With DFT-r2SCAN, we obtain for monoclinic MgCd₂Se₂S in Cc, No. 9 a shear modulus of 16 GPa and a Young's modulus of 45 GPa.
With DFT-HSE06, we obtain for ZnTe in F-43m a calculated least direct gap of 2.30 eV and a calculated band gap with spin-orbit coupling of 1.99 eV. In the lab, it shows a band gap of 2.39 eV (2 K) and a band gap of 2.26 eV (cubic, 300 K).
With B3LYP, we obtain for monoclinic In₈ZrSi₇O₂₈ in Cm, No. 8 a density of 4.93 g/cm³ and an energy above competing phases of 35 meV/atom.
Calculations on a neutral O vacancy in Ca2ScSbO6 in P21/c with DFT-r2SCAN yield a change of the net moment by a vacancy of 0.00 μB.
With DFT-r2SCAN, we obtain for MgCu2-type lanthanum dialuminide a magnetic moment of 0.0 μB/atom.
Calculations on monoclinic Y₅Al₃C₄ in C2/m, No. 12 with DFT-r2SCAN yield a volume of 18 Å³/atom.
Calculations on hexagonal ZrRhGa in P6̄2m, No. 189 with DFT-r2SCAN yield a shear modulus of 55 GPa and a Young's modulus of 149 GPa.
With r2SCAN+rVV10, we obtain for TlTa2S4 in Imm2 a bulk modulus of 62 GPa.